{"compound": "T′-neodymium cuprate", "space_group": "I4/mmm", "method": "r²SCAN", "formation energy from the elements [eV/atom]": -2.8}
{"compound": "GdIn3", "space_group": "Pm-3m", "method": "vdW-DF2", "formation energy from the elements [eV/atom]": -0.3}
{"compound": "orthorhombic perovskite lanthanum gallate", "method": "vdW-DF-cx, under hydrostatic pressure", "bulk modulus B [GPa]": 170, "expt.": "bulk modulus 165 GPa (second-order Birch-Murnaghan fit to published V-P data)"}
{"compound": "LiCrGe2O6", "space_group": "P21/c", "method": "PBE+D3", "bulk modulus B [GPa]": 105}
{"compound": "stibnite-type bismuth sulfide", "method": "HSE", "ion-clamped dielectric constant": 10.0, "expt.": "electronic permittivity 10.9 (orthorhombic)"}
{"compound": "zircon-type dysprosium vanadate", "method": "rev-vdW-DF2", "a-axis lattice constant [Å]": 7.142, "c-axis length [Å]": 6.285, "expt.": "a = 7.148, c = 6.308 Å (powder)"}
{"compound": "cubic rubidium borohydride", "space_group": "F-43m", "method": "r²SCAN", "V/N [Å3/atom]": 14}
{"compound": "Th3P4-type La3S4", "method": "RPBE", "net spin moment [μB per atom]": 0.0}
{"compound": "Li4GeS4 (lithium thiogermanate)", "space_group": "Pnma", "method": "SCAN", "a-axis lattice constant [Å]": 14.024, "lattice constant b [Å]": 7.726, "c-axis length [Å]": 6.157, "expt.": "a = 14.034, b = 7.755, c = 6.15 Å (diffraction, on the paper's own axes)"}
{"compound": "rock-salt zirconium nitride", "method": "revPBE+D3", "rigidity modulus μ of the isotropic aggregate [GPa]": 161, "isotropic Young's modulus [GPa]": 402, "isotropic Poisson's ratio": 0.250, "C11 [GPa]": 598, "C12 [GPa]": 102, "C13 [GPa]": 102, "expt.": "shear modulus 157 GPa (cubic rocksalt), Young's modulus 510 GPa (fcc), Poisson's ratio 0.26, C11 471 GPa (295 K, neutron scattering), C12 88 GPa (295 K, neutron scattering)"}
{"compound": "rock-salt manganese sulfide", "method": "PBE0", "computed band gap [eV]": 3.7}
{"compound": "cubic Laves phase LuAl2", "space_group": "Fd-3m", "method": "AM05", "formation energy from the elements [eV/atom]": -0.5}